{"compound": "YSc2AlC", "space_group": "P4/mmm, No. 123", "system": "neutral Y-on-Al antisite, cell size N_atoms = 30", "method": "BEEF-vdW", "density of states within about 0.4 eV of the Fermi level [states/eV per atom]": 0.608}
{"compound": "LaSnSe (100) surface", "space_group": "P4/nmm, No. 129", "system": "d_slab = 8.4 Å", "method": "r2SCAN", "calculated band gap [eV]": 0.00}
{"compound": "Sc3RhGa3Si2", "space_group": "P-62m", "system": "(10-10) surface, 11.3 Å film", "method": "PET-OMat-S (machine-learned potential)", "surface energy [J/m2]": 1.25}
{"compound": "ordered Ba0.5Ca0.5Te", "space_group": "P4/mmm, No. 123", "method": "PET-OMat-S (machine-learned potential)", "volume [Å³/atom]": 39.3}
{"compound": "ZrNbRu2", "space_group": "Fm-3m, No. 225", "system": "neutral Zr-on-Ru antisite, cell size N_atoms = 32", "method": "r2SCAN", "mean outward shift of the defect site's first shell of neighbours [Å]": 0.021, "largest shift of a host atom [Å]": 0.046}
{"compound": "CdPbS2", "space_group": "C2/m", "method": "HSE06", "remark": "doubtful: the cell and its end members may not have kept one structure", "energy of mixing from PbS and CdS in the Fm-3m structure [meV/atom]": 23.18}
{"compound": "Y3NiGa3Si2 (10-10) surface", "space_group": "P-62m, No. 189", "system": "d_slab = 11.8 Å", "method": "r2SCAN", "surface energy [J/m2]": 1.08}
{"compound": "AgIn", "space_group": "P6/mmm, No. 191", "system": "Pb substitutional on Ag, 1 of 18 replaced", "method": "SG4", "density of states within about 0.4 eV of the Fermi level [states/eV per atom]": 0.347}
{"compound": "Ba4MgIn (110) surface", "space_group": "P4/mmm, No. 123", "system": "d_slab = 12.0 Å", "method": "EV93", "work function [eV]": 2.23}
{"compound": "La2Rh3Ni", "space_group": "R-3m, No. 166", "system": "Co substitutional on Rh, 1 of 12 replaced", "method": "HSE06", "substitution energy [eV]": 2.00}
{"compound": "HfWPd2Si2", "space_group": "Pmn2_1, No. 31", "method": "AM05", "density of states within about 0.4 eV of the Fermi level [states/eV per atom]": 0.491}
{"compound": "TaMoCo4Pt2", "space_group": "Amm2, No. 38", "system": "neutral Ta-on-Pt antisite (site 1 of 2), 32-atom supercell, referenced to the pure elements", "method": "PET-OMat-S (machine-learned potential)", "defect formation energy [eV]": 1.51}
{"compound": "Co2PtNi2Al5 (110) surface", "space_group": "P4/mmm, No. 123", "system": "d_slab = 4.0 Å", "method": "r²SCAN+rVV10", "work function [eV]": 4.90}
{"compound": "SnSTe", "space_group": "R3m, No. 160", "system": "neutral S monovacancy (site 2 of 2), 24-atom supercell, referenced to the pure elements", "method": "PET-OMat-S (machine-learned potential)", "defect formation energy [eV]": 0.80}
{"compound": "Ge2Bi2S2Te3", "space_group": "R3m, No. 160", "system": "neutral S-on-Te antisite (next to 6 Bi), cell size N_atoms = 36", "method": "HSE06", "calculated widest gap near the Fermi level [eV]": 0.593, "calculated gap between filled and empty levels [eV]": 0.593}
{"compound": "TiW2Mn", "space_group": "P4/nmm, No. 129", "system": "Mo substitutional on Mn, 25% Mo doping", "method": "rSCAN", "density of states within about 0.4 eV of the Fermi level [states/eV per atom]": 0.633}
{"compound": "HgGa2Se2 (010) surface", "space_group": "C2/m, No. 12", "system": "d_slab = 9.3 Å", "method": "PBEsol", "mean distance to the nearest neighbour [Å]": 2.537, "distance between the film's outermost nuclei [Å]": 7.843, "shortest distance between two atoms [Å]": 2.297}
{"compound": "TiV2Mo", "space_group": "F-43m, No. 216", "method": "PBEsol", "density of states within about 0.2 eV of the Fermi level [states/eV per atom]": 1.764, "mean Fermi velocity [10⁵ m/s]": 3.618}
{"compound": "La3SnO2", "space_group": "I4/mmm, No. 139", "method": "PBEsol", "density of states within about 0.4 eV of the Fermi level [states/eV per atom]": 0.451}
{"compound": "eta2-AlCu", "space_group": "C2/m, No. 12", "system": "Ga substitutional on Cu (site 2 of 3), 10% Ga doping", "method": "r2SCAN", "lattice constant a [Å]": 11.99, "lattice constant b [Å]": 4.079, "lattice constant c [Å]": 6.953, "mean distance from the doped site to its 11 nearest neighbours [Å]": 2.641, "change in volume per atom [%]": 2.273}
{"compound": "BaSe2", "space_group": "C2/c", "method": "LDA", "volume [Å³/atom]": 30.9, "expt.": "volume = 33.10 Å³/atom (diffraction)"}
{"compound": "YPd3S4", "space_group": "Pm-3n", "system": "Br substituting for S, 1 in 16", "method": "r²SCAN+D3(BJ)", "substitution energy [eV]": 0.92}
{"compound": "Ba2SiGeN4", "space_group": "I-4, No. 82", "method": "r²SCAN50", "onset of strong absorption (10 per μm) [eV]": 6.847, "reflectance at 589 nm [%]": 12.08, "refractive index at 589 nm": 2.065, "extinction coefficient at 589 nm": 0.000, "refractive index at 193 nm": 2.529, "extinction coefficient at 193 nm": 0.000}
{"compound": "IrNiO4", "space_group": "I4_1md, No. 109", "system": "N substitutional on O (next to 2 Ir and 1 Ni), 1 of 16 replaced", "method": "PBEsol+DMFT", "largest lasting moment of a d shell in the paramagnet [μB]": 0.758, "largest instantaneous moment of a d shell [μB]": 1.389}